| compound | symmetry | case | experimental value | functional | remark | atomic volume [Å³/atom] |
|---|---|---|---|---|---|---|
| RuCu2Al3 | P-3m1 | - | - | r2SCAN meta-GGA | - | 13 |
| Cd2SeTe | P3m1 | +2% biaxial strain in the (11-20) plane | - | HSE06 hybrid DFT | - | 33 |
| HgSiSe | P3m1 | at 2 GPa | - | r2SCAN meta-GGA | - | 22 |
| HfRhGa | P-62m | - | - | OFR2 | - | 16 |
| LiMnIrO6 | P312 | - | - | r2SCAN meta-GGA | doubtful | 11 |
| Ta4MoSi3C8 | P3m1 | - | - | DFT (PBEsol) | - | 12 |
| NiPdIn2 | Pmm2 | -0.5% biaxial strain in the (001) plane | - | r2SCAN+rVV10 | - | 16 |
| B6Sb | R-3m | - | - | PET-OMAD-S (machine-learned potential) | - | 10 |
| Tl4CdHgSi2Se8 | P-42m | - | - | DFT (PBEsol) | - | 26 |
| LaY2O4 | Cmcm | -0.75% biaxial strain in the (001) plane | - | HISS | - | 15 |
| MoNbAs3 | C2/m | -0.8% biaxial strain in the (100) plane | - | PET-OMAD-S (machine-learned potential) | - | 18 |
| NaCuH2S2 | Pm | - | - | DFT (PBEsol) | - | 16 |
| RuAuCu4 | Pmmm | - | - | DFT (PBEsol) | - | 13 |
| TaWTi2C4 | C2/m | - | - | HSE06 hybrid DFT | - | 10 |
| Y2CoFeCSi2 | Cm | - | - | r2SCAN meta-GGA | - | 15 |
| CsCl-type YPd | - | - | - | mBEEF | - | 22 |
| TaW2SnS8 | P3m1 | +3% uniaxial strain along [11-20] | - | rev-vdW-DF2 | - | 20 |
| CrNi5P | P4/mmm | - | - | DFT (PBEsol) | - | 11 |
| V6IrCo | I4/mmm | - | - | MACE-MPA-0 (machine-learned potential) | - | 13 |
| tetragonal TaRu | - | at 12 GPa | TaRu (P4/mmm) at ambient pressure: volume = 15.79 Å³/atom (diffraction) | MS-B86bl | - | 15 |
| ZnCuAl4O8 | F-43m | at 8 GPa | - | DFT (PBEsol) | - | 9 |
| Cu2HgTiS4 | I-42m | - | - | SevenNet-l3i5 (machine-learned potential) | - | 21 |
| Co7Ag | P-6m2 | - | - | MACE-MPA-0 (machine-learned potential) | - | 12 |
| Hf4Pt7Ge6 | Im-3m | at 2.5 GPa | - | PET-OMat-S (machine-learned potential) | - | 17 |